Computed values

crystal; symmetry; system; theory; remark; result; experiment
zinc-blende SiGe; -; -; PET-MAD-S 1.6 (machine-learned potential); -; mean atomic volume 21 Å³/atom; -
AgMg3; -; (0001)-oriented film, with a thickness of about 12 Å; GGA-PBE; doubtful; density of states within about 0.2 eV of the Fermi energy 0.399 states/eV per atom; -
hexagonal InGa3C3; P-6m2; -; WC; doubtful: it includes the strain energy of another functional's geometry; formation enthalpy 0.7 eV atom⁻¹; -
Sb2Se2Te; R3m; sheet, 3 layers; HSE06@PBE; -; calculated band gap E_g 0.3 eV; -
monoclinic VMo2GeSi5; Cm; -; GGA-PBEsol; -; formation enthalpy -0.5 eV atom⁻¹; -
monoclinic HfGeZrTiO8; C2; neutral Cu interstitial defect, 24 atoms per supercell, pure elements as reference; GGA-PBEsol; doubtful: it relaxed to a cell whose proportions differ from the given one's by over 8%; E_f 4.7 eV; -
caesium silver indium chloride double perovskite; Fm-3m; -; HSE06 hybrid DFT; -; "calculated widest gap in the density of states around E_F 2.409 eV; calculated E_gap (HOMO-LUMO) 2.409 eV"; -
(11-20)-oriented rhombohedral Nb2CN surface; R-3m; 7.9 Å thick; GGA-PBE; -; E_surf 2.6 J m-2; -
(100)-oriented orthorhombic Ru2Si surface; Pnma; 5.2 Å thick; GGA-PBEsol; -; workfunction 4.5 eV; -
(111)-oriented L12 Fe3Pt surface; -; 8.6 Å thick; r2SCAN meta-GGA; doubtful; density of states within about 0.2 eV of the Fermi energy 1.166 states/eV per atom; -
InB2N3; -; neutral N-site vacancy in a sheet, 24 atoms/cell; DFT-LDA; -; "thickness excluding van der Waals radii 1.230 angstrom; mean outward NN displacement Δr around the defect 0.340 angstrom; max. displacement of host atoms 1.063 angstrom"; -
K2PtC2; P-3m1; (11-20) surface, 7.6 Å film; MACE-MPA-0 (machine-learned potential); -; E_surf 0.4 J m-2; -
tetragonal KLiTe; P4/nmm; -; GGA-PBEsol; -; "a-axis lattice constant 4.774 angstrom; lattice constant c 7.648 angstrom"; a = 4.839 Å (Guinier X-ray powder diffraction)
cubic Li2MgPb; Fm-3m; neutral Li-site vacancy, 32 atoms per supercell, pure elements as reference; GGA-PBEsol; doubtful; E_f 0.7 eV; -
β-gallia; -; -; GGA-PBE; -; mean atomic volume 11 Å³/atom; volume = 10.44 Å³/atom (273 K, diffraction)
2H-tungsten(IV) selenide; P6_3/mmc; -; r2SCANh; -; "calculated widest gap in the density of states around E_F 1.490 eV; calculated E_gap (HOMO-LUMO) 1.490 eV"; band gap = 1.2 eV (indirect)